Computed values

Crystal  Symmetry  Case  Method  Remark  Result  measured
SnS2  R-3m  +4.5% uniaxial strain along [1-100]  r²SCAN+D3(BJ)  -  strain energy per atom 16.45 meV/atom; axial stress under uniaxial loading (tensile positive) 4.966 GPa  -
Ca3MgAg2  P4/mmm  -  PET-MAD-S 1.6 (machine-learned potential)  -  Voigt–Reuss–Hill shear modulus 16.62 GPa; Young's modulus (Voigt–Reuss–Hill average) 43.11 GPa; elastic modulus C11 53.20 GPa; elastic modulus C12 24.98 GPa; elastic modulus C13 29.15 GPa; elastic modulus C33 45.78 GPa  -
BaPdZnIn  R3m  -  TM  doubtful: it includes the strain energy of another functional's geometry  formation energy from the elements -0.40 eV/atom  -
GdSc5TeO12  P1  -  DFT-PBEsol  -  average electron effective mass 1.60 m_0  -
BS (boron monosulfide)  Fmm2  -  PBEsol+D3(BJ)  without LO-TO splitting  ω_max(Γ) 1016 1/cm  BS (rhombohedral layered r-BS, R-3m): highest zone-centre phonon 1041 cm⁻¹ (powder, Raman scattering)
Si  Ia-3  +1.5% uniaxial strain along [001]  DFT (r2SCAN)  -  density 2.518 g/cc; avg. NN distance rNN 2.318 angstrom; shortest bond length from Si to its first coordination sphere 2.318 angstrom; largest Si–ligand distance in the first coordination shell 2.411 angstrom; strain averaged over the two transverse directions -0.237 %  Si (Si-III (gamma), cubic, Ia-3): density 2.559 g/cm³ (metastable, after pressure release)
Hg4Cu  I4/mmm  -  hybrid DFT (HSE06)  -  electronic density of states near the Fermi level (within about 0.2 eV) 0.322 states/eV per atom  -
Zn2SnSe4  I-4  at 3 GPa  DFT-PBEsol  -  lowest q = 0 optical phonon frequency ν_opt (minus sign if imaginary) 66.03 1/cm  -
Hf2ZrTiN2  Amm2  -  DFT (r2SCAN)  -  lattice parameter along the a axis 3.209 angstrom; lattice parameter b 7.534 angstrom; c 7.338 angstrom; density 9.809 g/cc; avg. NN distance rNN 2.167 angstrom  -
Ti3NbN2  Imm2  -  PET-OMat-S (machine-learned potential)  -  compression modulus 178 GPa  -
ScInO  R-3m  -  DFT (r2SCAN)  -  electronic density of states near the Fermi level (within about 0.2 eV) 0.335 states/eV per atom; ħω_p (directional average) 4.576 eV; in-plane Drude plasma frequency 5.485 eV; ħω_p,c 1.622 eV; ρ0λ averaged over transport directions 17.38 10⁻¹⁶ Ω m²; resistivity–mean free path product in the basal plane 13.24 10⁻¹⁶ Ω m²  -
AlSiS3  P-31m  -  DFT-PBEsol  -  static dielectric constant 11.6  -